Mn2GeO4 (Imma): calculated and measured properties

Longitudinal speed of sound. Calculations give 6.87 km/s with r2SCAN+U. Experiment gives 7.2 km/s (polycrystal, 97.9% dense, ultrasonic pulse superposition).

Transverse speed of sound. Calculations give 3.51 km/s with r2SCAN+U. Experiment gives 3.68 km/s (polycrystal, 97.9% dense, ultrasonic pulse superposition).

Density. Calculations give 5.11 g/cm³ with r2SCAN+U and 5.16 g/cm³ with DFT-r2SCAN. Experiment gives 5.13 g/cm³ (β, modified spinel, single crystal, X-ray density).